| formula | symmetry | system | method | remark | highest optical phonon frequency at Γ [1/cm] | experimental value |
|---|---|---|---|---|---|---|
| wurtzite CdTe | P6_3mc | - | Stillinger-Weber (force field) | without LO-TO splitting | 170 | CdTe (F-43m): highest zone-centre phonon 141 cm⁻¹ (Raman scattering) |
| LaPtAs | P-6m2 | - | PBEsol | without LO-TO splitting | 202 | - |
| Sr2TeI2 | P-3m1 | +2% biaxial strain in the (0001) plane | vdW-DF-cx | without LO-TO splitting | 151 | - |
| B19 TiNi | Pmma | - | PBEsol | doubtful: it relaxed to a cell whose proportions differ from the given one's by over 8%; without LO-TO splitting | 266 | - |
| InGa2AsSb2 | P3m1 | - | PBEsol | without LO-TO splitting | 217 | - |
| Be3CdZn2Se6 | P3m1 | - | PBEsol | without LO-TO splitting | 544 | - |
| La3In2Ga | P-3m1 | -0.75% uniaxial strain along [11-20] | PBEsol | without LO-TO splitting | 145 | - |
| Ag3SO4F | P-43m | -2% uniaxial strain along [110] | PBEsol | without LO-TO splitting | 1033 | - |
| Ni5Cd | P4/mmm | - | PET-OMat-S (machine-learned potential) | without LO-TO splitting | 260 | - |
| AsSeCl | C2/m | - | LDA | without LO-TO splitting | 284 | - |
| KNaPH | P3m1 | - | r2SCAN | without LO-TO splitting | 2216 | - |
| Sr2ZnTe2F2 | P-4m2 | - | LDA | without LO-TO splitting | 302 | - |
| PbSb2Te4 | R-3m | - | rVV10 | without LO-TO splitting | 152 | - |
| Zr2VMo | Fm-3m | - | BEEF-vdW | not the ground state; without LO-TO splitting | 216 | - |
| MgSiF6 | Fm-3m | - | r2SCAN | without LO-TO splitting | 740 | - |
| GeInSbSe | P3m1 | on the lattice of GeGaSbSe | r²SCAN+D3(BJ) | without LO-TO splitting | 278 | - |
| IrCoCuAl | F-43m | - | SOGGA11 | without LO-TO splitting | 303 | - |
| La3LuO6 | P3m1 | +2.4% uniaxial strain along [0001] | r2SCAN | without LO-TO splitting | 540 | - |
| CsRbH2I4 | I422 | - | vdW-DF3-opt2 | without LO-TO splitting | 802 | - |
| Ba2InTaO6 | Fm-3m | - | PBEsol | without LO-TO splitting | 812 | - |
| L12 Pt3In | - | - | LDA | without LO-TO splitting | 195 | - |
| V5Co | P4/mmm | - | r2SCAN | without LO-TO splitting | 314 | - |
| RbLiSnCl6 | P312 | +1.6% biaxial strain in the (0001) plane, other dimensions held | PBEsol | without LO-TO splitting | 309 | - |
| SrS3 | Aea2 | - | PET-OMAD-S (machine-learned potential) | without LO-TO splitting | 470 | - |
| NaInSnO4 | I-4 | - | PBEsol | without LO-TO splitting | 704 | - |
| KRb3Pd2H4 | Amm2 | -1.6% uniaxial strain along [010] | HSE06 | without LO-TO splitting | 1640 | - |
| zinc-blende HgS | - | - | PBEsol+D3 | doubtful: the differences between the cells may be largely numerical noise or rounding; without LO-TO splitting | 215 | HgS (F-43m): highest zone-centre phonon 177 cm⁻¹ (film, optical spectra) |
| LaCu2BiO2Se2 | P4mm | +0.5% biaxial strain in the (100) plane | r2SCAN | without LO-TO splitting | 428 | - |
| Ga6P2As3Sb | P-4m2 | - | GFN1-xTB (tight binding) | without LO-TO splitting | 320 | - |
| La2ZrScGe2 | Immm | - | HSE06 | without LO-TO splitting | 241 | - |
| Mg5CdPt4Au2 | I4/mmm | - | r2SCAN | without LO-TO splitting | 315 | - |
| BaVF6 | R-3m | - | AM05 | without LO-TO splitting | 608 | - |